Computed values

ordered AlP0.6As0.4 (No. 8) | r²SCAN | lowest optical-branch frequency at the BZ center (negative for an imaginary mode) 95.70 cm-1
NiF3 (No. 221) | SevenNet-l3i5 (machine-learned potential) (remark: without LO-TO splitting) | highest phonon wavenumber at q = 0 (without LO–TO splitting) 352 cm-1
K2NiF4-type Rb2ZnF4 (I4/mmm) | r2SCAN+D4+SOC | V/N 16.5 Å^3/atom
CsMgBeCl5 (No. 1) | optPBE-vdW (remark: doubtful: it relaxed to a cell whose proportions differ from the given one's by over 8%) | V/N 28.0 Å^3/atom
Cd2SiS4 (No. 121), on the lattice of Hg2SiS4 | HSE | calculated minimum direct band gap 3.638 eV
GaSc2Au (No. 225) | DFT-LDA (remark: doubtful) | mean Fermi velocity ⟨v_F⟩ 2.981 10⁵ m/s
CuGaSeTe (No. 24), +0.8% biaxial strain in the (100) plane | GGA-PBEsol (remark: without LO-TO splitting) | highest phonon wavenumber at q = 0 (without LO–TO splitting) 219 cm-1
RhPt3 (No. 123) | GGA-PBEsol | mean Fermi velocity ⟨v_F⟩ 3.257 10⁵ m/s | polycrystalline shear modulus in the Voigt-Reuss-Hill approximation 90.68 GPa | Young's modulus E in the Hill approximation 246.5 GPa | elastic tensor component C11 419.6 GPa | elastic tensor component C12 212.7 GPa | elastic tensor component C13 244.3 GPa; vs measured: RhPt3 (alloy, Fm-3m): Young's modulus = 201.3 GPa (compiled from Darling)
Fe3Ga (No. 71), +2% uniaxial strain along [010], other dimensions held | HSE | density of states within about 0.2 eV of the Fermi energy 0.354 states/eV per atom | spin polarization P close to the Fermi level -37.01 % | highest spin moment of any atom 3.152 μB | strain energy 4.096 meV atom⁻¹ | uniaxial stress σ (positive in tension) 4.838 GPa; vs measured: unstrained Fe3Ga (Fm-3m): ordered moment = 1.7 μB (for Fe)
RhPtNiAl3 (No. 156) | BEEF-vdW | density of states within about 0.2 eV of the Fermi energy 0.524 states/eV per atom
TaPdNi2Ge2 (No. 99) | SevenNet-0 (machine-learned potential) | lowest optical-branch frequency at the BZ center (negative for an imaginary mode) 47.07 cm-1
Sr2ThLi2Te5 (No. 12) | GGA-PBEsol (remark: without LO-TO splitting) | highest phonon wavenumber at q = 0 (without LO–TO splitting) 355 cm-1
MgLa2Y (No. 99) | SevenNet-l3i5 (machine-learned potential) | V/N 32.5 Å^3/atom
MgWSe4 (No. 15) | r2SCAN+rVV10 | V/N 24.9 Å^3/atom
V2B3 (No. 63), +1% biaxial strain in the (001) plane | HSE | calculated energy gap 0.00 eV
CaAu2Se2 (No. 164) | GGA-PBEsol | lowest optical-branch frequency at the BZ center (negative for an imaginary mode) -53.04 cm-1
MgHg2S3 (No. 9) | GGA-PBEsol | calculated minimum direct band gap 0.613 eV
TaAu (No. 129) | r2SCAN+SOC | density of states within about 0.2 eV of the Fermi energy 0.944 states/eV per atom
YCo2Sn (No. 225) | GGA-PBEsol | density of states within about 0.2 eV of the Fermi energy 0.431 states/eV per atom | mean Fermi velocity ⟨v_F⟩ 3.686 10⁵ m/s | spin polarization P close to the Fermi level 74.30 % | polycrystalline shear modulus in the Voigt-Reuss-Hill approximation 67.20 GPa | Young's modulus E in the Hill approximation 173.1 GPa | highest spin moment of any atom 0.615 μB
Al6P5Sb (No. 156) | optB88-vdW | V/N 22.2 Å^3/atom
Cs2AgRhF6 (Fm-3m) | GGA-PBEsol (remark: doubtful) | total (electronic + ionic) dielectric constant 7.7
ZrAs (P63mc) | GGA-PBEsol | density of states within about 0.2 eV of the Fermi energy 1.742 states/eV per atom | mean Fermi velocity ⟨v_F⟩ 1.631 10⁵ m/s | intraband plasma frequency ω_p (isotropic average) 2.985 eV | ħω_p,ab 2.983 eV | c-axis Drude plasma frequency 2.990 eV | orientationally averaged ρλ figure of merit 10.50 10⁻¹⁶ Ω m²
PdAuIn2 (No. 164), +3% biaxial strain in the (0001) plane | PET-OMat-S (machine-learned potential) | V/N 23.1 Å^3/atom
Ni5Pb (No. 155), on the lattice of Pd5Pb | MACE-MPA-0 (machine-learned potential) (remark: without LO-TO splitting) | highest phonon wavenumber at q = 0 (without LO–TO splitting) 142 cm-1